Compound & Functional & a [angstrom] & Unit cell dimension c [angstrom] & observed \\
\hline
shandite Sn$_2$Co$_3$S$_2$ & vdW-DF2 & 5.634 & 13.575 & a = 5.367, c = 13.17 Å (powder XRD) \\